DFT results

In experiments on In0.5Al0.5P (zincblende random alloy, F-43m), the smallest direct gap is 2.6 eV (film, low-temperature optical absorption).
Task: estimate the DFT-PBE result for InAlP₂ in No. 115 (+0.8% equibiaxial strain in (100)).
Answer: theoretical minimum vertical band gap 1.632 eV

Q: What does DFT (LDA) give for GaBAs₂ in No. 115?
A: The theoretical minimum vertical band gap is 0.543 eV.

As measured, ZnO (zinc blende, F-43m) at ambient pressure has a band gap of 3.27 eV.
Q: What does GW (G0W0@PBEsol) give for zinc-blende ZnO (P = 5 GPa)?
A: The theoretical minimum vertical band gap is 1.918 eV.

In experiments on unstrained CdTe (F-43m), the band gap is 1.44 eV.
Task: estimate the PBEsol+D3(BJ) result for zinc-blende cadmium telluride ([001] axis strained uniaxially by +1.5%).
Answer: theoretical minimum vertical band gap 0.636 eV